GeSSe, free-standing 2D crystal / r²SCAN / EA 5.80 eV
ZnSe, (110) film, about 10 Å thick, with O for the outermost Se / PBE+D3 / EA 4.45 eV
Ge2NBr in Pmn21, free-standing 2D crystal, 2 layers / optB88-vdW / EA 4.50 eV
PtMnSe2S2, free-standing 2D crystal / HSEsol / EA 5.44 eV
MnCdTe2 in P-3m1, (11-20) face, 4.1 Å film / LDA / EA 5.00 eV
ZnMg2Cl6, free-standing 2D crystal / GGA-PBE / EA 3.01 eV
Al6Te2SSe3, point defect Sb_Se (site 2 of 2) in a sheet, 1 in 9 / PBE+D3 (remark: doubtful) / EA 4.57 eV
Ga4Al2Se3S3, free-standing 2D crystal / r²SCAN (remark: doubtful) / EA 3.70 eV
rhombohedral Al4C3, (11-20) face, 5.0 Å film / GGA-PBEsol / EA 4.46 eV
corundum-type Ga2O3, (0001) face, 4.5 Å film / LDA / EA 4.19 eV; vs observed: Ga2O3 (C2/m): electron affinity 4 eV
BaClBr in P4/nmm, (100) face, 7.4 Å film / rev-vdW-DF2 / EA 2.71 eV
WSSe in R3m, free-standing 2D crystal, 3 layers / r2SCAN+rVV10 (remark: doubtful) / EA 3.38 eV
Ga3P2As in Imm2, (010) face, 11.7 Å film / PBE+SOC / EA 4.21 eV
orthorhombic GeS in Pnma, free-standing 2D crystal, 2 layers / HSE06@PBE / EA 3.21 eV; vs observed: GeS (Pnma): electron affinity 4.11 eV (photoemission ionisation energy minus band gap)
TiO2-II, (100) face, 4.6 Å film / HSE03 / EA 4.48 eV; vs observed: TiO2 (rutile, P42/mnm): electron affinity 4 eV (single crystal, derived from Au barrier height, assuming effective mass 9 m0, Au Schottky barrier)
Cu2O in Pn-3m, (111) face, 4.9 Å film / vdW-DF-C09 / EA 4.58 eV; vs observed: Cu2O (cuprite, Pn-3m): electron affinity 3.1 eV (300 K, approximate)